Q: What does WC give for CoAg (P4/nmm, No. 129)?
A: The density of states within about 0.2 eV of the Fermi level is 0.708 states/eV per atom, the mean Fermi velocity is 3.661 10⁵ m/s, the spin polarisation near the Fermi level is -58.87 % and the largest spin moment on one atom is 1.686 μB.

Q: What does HSE12 give for YTaN2O (P4mm, No. 99) (using the LaTaN2O cell parameters)?
A: The computed smallest direct gap is 2.348 eV.
When unstrained YTaN2O (alloy, Pnma) is measured, the band gap is 2.1 eV (diffuse reflectance).

Q: What does HSE06+D3 give for HfSn2Se6 (R-3, No. 148) ((0001) in-plane biaxial strain of +2%)?
A: The computed smallest direct gap is 1.135 eV, the energy relative to the unstrained cell is 7.587 meV/atom and the mean in-plane stress, positive in tension is 2.254 GPa.

Q: What does SOGGA give for CaAg6Ge2 (P4/mmm, No. 123) ((001) in-plane biaxial strain of -2%)?
A: The volume is 18.0 Å³/atom.

Q: What does HSE06 give for MoSi2 (P4/mmm, No. 123) (using the FeSi2 cell parameters)?
A: The computed band gap is 0.00 eV.

Task: estimate the EAM (force field) result for FeCoPtAu5 (Pmm2, No. 25).
Answer: shear modulus (Hill average) 44.19 GPa, Young's modulus (Hill average) 122.7 GPa, Poisson's ratio (Hill average) 0.389, longitudinal speed of sound in a polycrystal 3.708 km/s, transverse speed of sound in a polycrystal 1.582 km/s and elastic Debye temperature 214.8 K

Q: What does r²SCAN+D3(BJ) give for Zr8Rh (I4/mmm, No. 139) (using the Nb8Rh cell parameters)?
A: The computed band gap is 0.00 eV.

Q: What does PBEsol give for K2SnBr6 (I4/m, No. 87)?
A: The onset of strong absorption (10 per μm) is 2.429 eV, the reflectance at 589 nm is 16.50 %, the refractive index at 589 nm is 2.333, the extinction coefficient at 589 nm is 0.260, the refractive index at 193 nm is 2.153 and the extinction coefficient at 193 nm is 1.214.

Q: What does LDA give for Sc3Tl (Pm-3m, No. 221)?
A: The formation energy is -0.30 eV/atom.

Task: estimate the HSE06 result for CeNiAlSi3 (Cmcm, No. 63) (remark: doubtful: it relaxed to a cell whose proportions differ from the given one's by over 8%).
Answer: formation energy -0.51 eV/atom

Q: What does r²SCAN+SOC give for HfPd2In (P4/mmm, No. 123)?
A: The density of states within about 0.2 eV of the Fermi level is 0.462 states/eV per atom and the mean Fermi velocity is 4.359 10⁵ m/s.

Q: What does PBEsol give for FeCuSbAsSe6 (R3, No. 146)?
A: The volume is 21.4 Å³/atom.

Task: estimate the LDA (VWN) result for LuScSb (I4/mmm).
Answer: density of states within about 0.2 eV of the Fermi level 1.287 states/eV per atom

Task: estimate the r²SCAN result for InB5AsSb5 (P3m1, No. 156).
Answer: density of states within about 0.4 eV of the Fermi level 0.076 states/eV per atom

Q: What does PBEsol give for MnFe4Pt2Ni (P2/m, No. 10) (P2/m ordering) (remark: doubtful: it relaxed to a cell whose proportions differ from the given one's by over 8%)?
A: The volume is 12.3 Å³/atom.

Q: What does HSEsol give for Zr2TiMo9 (Immm, No. 71)?
A: The density of states within about 0.4 eV of the Fermi level is 0.509 states/eV per atom.

Q: What does r²SCAN give for Ruddlesden–Popper Sr3Ru2O7 (I4/mmm, No. 139) ((110) in-plane biaxial strain of -1%)?
A: The strain normal to the (110) plane is 0.811 %.

Q: What does SCAN give for Sn3Si2 (R-3m, No. 166) ((0001) plane strained biaxially by +2%, remaining dimensions unchanged)?
A: The density of states within about 0.2 eV of the Fermi level is 0.035 states/eV per atom.

Task: estimate the r²SCAN result for Ti12HfIn3 (Imm2) (at 3 GPa).
Answer: lattice constant a 5.906 Å, lattice constant b 9.478 Å, lattice constant c 10.15 Å, density 6.414 g/cm³, mean distance to the nearest neighbour 2.892 Å and shortest distance from Hf to its first shell of neighbours 2.912 Å

Task: estimate the CHGNet 0.3.0+D3(BJ) (machine-learned potential) result for Kr (Fm-3m, No. 225) (under 1.5 GPa).
Answer: volume 32.0 Å³/atom

Task: estimate the PET-OMat-S (machine-learned potential) result for Nb2RuCu3 (P6_3/mmc, No. 194).
Answer: formation energy 0.03 eV/atom

Task: estimate the HSE06 result for CdSnSi2O7 (C2, No. 5).
Answer: computed band gap 4.65 eV

Q: What does SCAN+rVV10 give for Ca2VO4 (I-42d, No. 122) (ferromagnetic order)?
A: The formation energy is -3.11 eV/atom.

Q: What does LAK give for SnSi7C2 (Cm, No. 8) (remark: doubtful: it includes the strain energy of another functional's geometry)?
A: The formation energy is 0.28 eV/atom.

Task: estimate the PET-OMAD-S (machine-learned potential) result for CaAu4Pt2 (I4/mmm, No. 139).
Answer: lowest optical phonon at the zone centre (negative if imaginary) 48.26 cm⁻¹

Q: What does LDA give for YLiO2 (P6_3/mmc, No. 194)?
A: The computed smallest direct gap is 3.406 eV.

Q: What does HSE06 give for GdPt3Ge (P4mm, No. 99)?
A: The transverse speed of sound in a polycrystal is 2.007 km/s and the elastic Debye temperature is 251.7 K.

Q: What does r²SCAN give for Rh10SnGe5 (Pm, No. 6) ((001) in-plane biaxial strain of +1.5%)?
A: The longest distance from Sn to its first shell of neighbours is 3.200 Å and the strain normal to the (001) plane is -1.716 %.

Q: What does r²SCAN give for LaFe (Cmcm, No. 63)?
A: The computed band gap is 0.00 eV.

Q: What does MACE-MPA-0 (machine-learned potential) give for PdCo3Ni4Ge4 (P3m1, No. 156)?
A: The shear modulus (Hill average) is 26.53 GPa, the Young's modulus (Hill average) is 73.92 GPa, the elastic constant C11 is 250.3 GPa, the elastic constant C12 is 201.6 GPa, the elastic constant C13 is 107.6 GPa and the elastic constant C33 is 81.24 GPa.

Q: What does HSE06 give for YRu (Pm-3m) (-0.75% uniaxial strain along [111])?
A: The density of states within about 0.2 eV of the Fermi level is 0.487 states/eV per atom, the mean Fermi velocity is 9.115 10⁵ m/s, the energy relative to the unstrained cell is 0.336 meV/atom and the uniaxial stress, positive in tension is -0.703 GPa.

Q: What does r²SCAN give for TiNbCo4Ag2 (P-4m2, No. 115) (remark: doubtful: the cells may be in different spin or electronic states, so their differences needn't come from the stated change)?
A: The magnetic moment is 0.10 μB/atom.